Simulation summary

Task: estimate the r2SCAN-L result for Mg2HgO3 (P2/m).
Answer: reflectance at 589 nm 18.81 %, refractive index at 589 nm 2.464, extinction coefficient at 589 nm 0.374, refractive index at 193 nm 1.605 and extinction coefficient at 193 nm 0.724

Q: What does r²SCAN give for TaW$_2$Ti$_4$Cr$_2$ (C2/m)?
A: The density of states within about 0.2 eV of the Fermi level is 1.185 states/eV per atom.

Task: estimate the r²SCAN result for In$_4$BP$_3$As$_2$ (Imm2).
Answer: mean electron mass 0.27 electron masses

Task: estimate the r2SCAN+D3(BJ) result for purple plague (AuAl2) (Fm-3m) (+2% uniaxial strain along [110]).
Answer: volume 18.1 Å³ per atom
Experimentally, unstrained AuAl2 (Fm-3m) has a volume of 18.00 Å³/atom (diffraction).

Task: estimate the MS1 result for Zr$_2$NiSi$_2$ (Immm).
Answer: density of states within about 0.2 eV of the Fermi level 0.648 states/eV per atom

Q: What does r²SCAN give for Ti$_2$ScN (R3m)?
A: The density is 4.238 g/cm³, the mean distance to the nearest neighbour is 2.345 Å, the lattice constant a is 3.071 Å, the lattice constant c is 22.27 Å and the mean distance from the Sc site to its 12 nearest neighbours is 3.100 Å.

Q: What does PET-OMat-S (machine-learned potential) give for CuTa$_2$O$_6$ (P4$_2$/mnm) (uniaxial strain ∥ [110]: -1.5%)?
A: The energy relative to the unstrained cell is 0.610 meV/atom and the uniaxial stress, positive in tension is -1.515 GPa.

Task: estimate the r²SCAN result for Mo2FePt9 (P4/mmm) (on the lattice of Cr2FePt9).
Answer: density of states within about 0.4 eV of the Fermi level 0.923 states/eV per atom, spin polarisation near the Fermi level 4.60 %, shear modulus (Hill average) 99.86 GPa, Young's modulus (Hill average) 269.3 GPa, elastic constant C11 388.3 GPa and elastic constant C12 268.4 GPa

Q: What does MACE-MPA-0 (machine-learned potential) give for Cu$_2$ZnPbS$_4$ (Ama2)?
A: The energy of formation is -0.36 eV per atom.

Q: What does PBEsol give for PbHg$_2$ZnTe$_4$ (R3m)?
A: The volume is 35.3 Å³ per atom.

Task: estimate the HSE12 result for Hg$_5$MgSe$_5$Te (Pmm2).
Answer: calculated smallest direct gap 0.507 eV

Task: estimate the SevenNet-0 (machine-learned potential) result for BaHSeI (P6$_3$mc).
Answer: lowest optical phonon at the zone centre (negative if imaginary) 17.24 cm⁻¹

Task: estimate the r²SCAN result for RbLiHfF$_6$ (P312).
Answer: calculated smallest direct gap 8.286 eV

Q: What does PET-MAD-S 1.6 (machine-learned potential) give for PbSn$_2$HgSe$_4$ (Cmmm)?
A: The bulk modulus is 53 GPa.

Q: What does PET-OMat-S (machine-learned potential) give for Cd$_2$Pb (Fm$\bar{3}$m)?
A: The lowest optical phonon at the zone centre (negative if imaginary) is 55.93 cm⁻¹.

Q: What does HSE06 give for Ga$_5$Al$_2$Sb$_7$ (I$\bar{4}$m2) (uniaxial strain ∥ [001]: -1.2%)?
A: The calculated band gap is 1.01 eV.

Task: estimate the rev-vdW-DF2 result for ZrNAt (Pmmn).
Answer: mean electron mass 0.38 electron masses

Q: What does SOGGA give for AlB2-type YSi$_2$ (shear strain of +1.12% between the [1$\bar{1}$00] and [11$\bar{2}$0] directions)?
A: The calculated band gap is 0.00 eV.
Experimentally, unstrained YSi2 (phase not stated) has a band gap of 0 eV (metallic, no gap).

Task: estimate the PBEsol+D3 result for BaGeAs$_2$O$_8$ (C2/m) ((001)-plane biaxial strain: -1.6%).
Answer: calculated smallest direct gap 3.189 eV

Q: What does LDA give for K$_2$Hf$_2$O$_5$ (C2/m) (remark: doubtful: it includes the strain energy of another functional's geometry)?
A: The energy of formation is -3.10 eV per atom.

Task: estimate the r²SCAN result for Nb$_3$Co (P4/mmm).
Answer: net moment 0.30 μB per atom

Q: What does PBEsol give for ordered SrSe$_{0.25}$Te$_{0.75}$ (Cmmm)?
A: The energy of formation is -1.80 eV per atom.

Task: estimate the PET-OMat-S (machine-learned potential) result for MnRh$_5$Ga$_6$ (Immm).
Answer: energy of formation -0.55 eV per atom

Task: estimate the PBEsol result for Fe$_3$Al$_2$Ge (P$\bar{3}$m1) (at the lattice parameters of Fe$_3$Al$_2$Si).
Answer: mean distance to the nearest neighbour 2.406 Å and mean distance from the Ge site to its 8 nearest neighbours 2.413 Å

Q: What does PET-OMat-S (machine-learned potential) give for Hf$_6$Ga$_2$C (P4/mmm) (at the lattice parameters of Ti$_6$Ga$_2$C)?
A: The shear modulus (Hill average) is 110.2 GPa, the Young's modulus (Hill average) is 290.0 GPa, the elastic constant C11 is 445.2 GPa, the elastic constant C12 is 183.2 GPa, the elastic constant C13 is 196.2 GPa and the elastic constant C33 is 337.9 GPa.

Task: estimate the PET-OMAD-S (machine-learned potential) result for Y4PAsSb2 (P2/m).
Answer: shear modulus (Hill average) 42.52 GPa, Young's modulus (Hill average) 106.8 GPa, Poisson's ratio (Hill average) 0.256, longitudinal speed of sound in a polycrystal 4.763 km/s, transverse speed of sound in a polycrystal 2.726 km/s and elastic Debye temperature 306.0 K

Task: estimate the r2SCAN+rVV10 result for Hf3Ti3CoSeS (P-6).
Answer: energy of formation -0.81 eV per atom

Task: estimate the PBEsol result for AuAg$_2$Bi$_4$ (C2/m) (at the lattice parameters of AuAg$_2$Sn$_4$).
Answer: elastic Debye temperature 127.8 K

Task: estimate the r²SCAN result for a sheet of Sn2SeTe (-1% biaxial strain in its plane).
Answer: mean electron mass 0.16 electron masses

Task: estimate the PBEsol result for InGa4P4Sb (Imm2) (-1% biaxial strain in the (001) plane) (remark: doubtful: the gap is so narrow that the bands may be crossed or inverted).
Answer: calculated band gap 0.05 eV

Q: What does PBEsol give for HfTiO4 (P4/nmm)?
A: The volume is 9.9 Å³ per atom.

Task: estimate the SevenNet-0 (machine-learned potential) result for ordered Sn$_{0.75}$Si$_{0.25}$ (I$\bar{4}$2d).
Answer: energy of formation 0.19 eV per atom